We ran HSE06 on AgLiMgO₂ [C2/m] and found that its density is 5.152 g/cm³, its mean distance to the nearest neighbour is 2.057 Å, its lattice constant a is 11.20 Å, its lattice constant b is 3.403 Å, its lattice constant c is 8.026 Å and its β of the conventional cell is 133.8 °.

We ran mBEEF on Mg5Zn [P-6m2] and found that its density of states within about 0.2 eV of the Fermi level is 0.329 states/eV per atom.

When Zn₃PdAg [C2/c] is calculated with r2SCAN, the mean distance from the Zn site to its 12 nearest neighbours is 2.749 Å.

When ordered Hf₀.₇₅Ti₀.₂₅Se₁.₂₅Te₀.₇₅ [P3m1] is calculated with LDA, the density of states within about 0.4 eV of the Fermi level is 0.321 states/eV per atom.

When ordered Cd₀.₂₅Zn₀.₇₅Se [P4̄m2] (-0.75% biaxial strain in the (110) plane) is calculated with HSE06, the strain normal to the (110) plane is 0.908 %.

We ran PBEsol on TiSi₂C₃ [P3m1] and found that its elastic Debye temperature is 720.1 K.

We ran r2SCAN on MgLaNi₂P₂ [P3̄m1] and found that its lattice constant a is 3.973 Å, its lattice constant c is 7.026 Å, its density is 5.921 g/cm³, its mean distance to the nearest neighbour is 2.482 Å, its shortest distance from La to its first shell of neighbours is 3.049 Å and its longest distance from La to its first shell of neighbours is 3.513 Å.

We ran r2SCAN on Ta₃C₂ [P3̄m1] and found that its density is 14.71 g/cm³, its mean distance to the nearest neighbour is 2.178 Å, its lattice constant a is 3.127 Å, its lattice constant c is 7.558 Å and its mean distance from the Ta site to its first shell of neighbours is 2.199 Å.

When AlTe [Fm-3m] is calculated with OFR2, the volume is 24.3 Å³/atom.

We ran MACE-MPA-0 (machine-learned potential) on Cu₂Si [P6̄2m] and found that its shear modulus (Hill average) is 31.97 GPa, its Young's modulus (Hill average) is 88.24 GPa, its elastic constant C11 is 188.3 GPa, its elastic constant C12 is 116.8 GPa, its elastic constant C13 is 80.49 GPa and its elastic constant C33 is 177.5 GPa.

We ran PBEsol on Ba₂ScAsO₆ [Fm3̄m] (remark: without LO-TO splitting) and found that its top optical phonon is 711 cm-1.

When SnZrGe₂O₇ [C2] is calculated with PBEsol (remark: without LO-TO splitting), the top optical phonon is 850 cm-1.

We ran PBEsol on Ba₂PtCuSb₂ [P6̄m2] (remark: without LO-TO splitting) and found that its top optical phonon is 189 cm-1.

We ran AM05 on SrLaPd6Au4 [Immm] and found that its energy of formation is -0.52 eV/atom.

When VFe3 [Pm-3m] (+1% uniaxial strain along [111]) is calculated with PBEsol (remark: doubtful; without LO-TO splitting), the top optical phonon is 330 cm-1.

We ran vdW-DF2 on CsBiS₂ [R3m] (remark: without LO-TO splitting) and found that its top optical phonon is 232 cm-1.

When CuAlSi₂O₆ [R32] is calculated with PBEsol, the lowest optical phonon at the zone centre (negative if imaginary) is -307.1 cm⁻¹.

We ran LDA on MgSiF₆ [Fm3̄m] and found that its volume is 12.0 Å³/atom.

We ran SCAN+rVV10 on LaPd₂Cd [R3̄m] and found that its density of states within about 0.2 eV of the Fermi level is 0.479 states/eV per atom and its mean Fermi velocity is 5.440 10⁵ m/s.

When ordered K₀.₅Na₀.₅ZnAs [P3̄m1] is calculated with PBEsol, the mean electron mass is 0.05 m_e.

When SrGa₃Al₄ [P4/mmm] is calculated with PET-OMat-S (machine-learned potential), the shear modulus (Hill average) is 27.71 GPa, the Young's modulus (Hill average) is 71.42 GPa, the elastic constant C11 is 81.83 GPa, the elastic constant C12 is 40.46 GPa, the elastic constant C13 is 42.59 GPa and the elastic constant C33 is 93.37 GPa.

We ran PBEsol on Ga4AlN5 [I-4m2] and found that its energy of formation is -0.75 eV/atom.

When Bi₂Se₂Te [C2/m] is calculated with OFR2, the calculated band gap is 0.85 eV. Measurements on Bi2Se2Te (alloy, R-3m) find a band gap of 0.25 eV (ARPES at 10-80 K).

We ran HSE06 on YAgAuIn [I-4m2] and found that its density of states within about 0.4 eV of the Fermi level is 0.308 states/eV per atom and its energy of mixing from YAg2In and YAu2In in the Fm-3m structure is -15.19 meV/atom.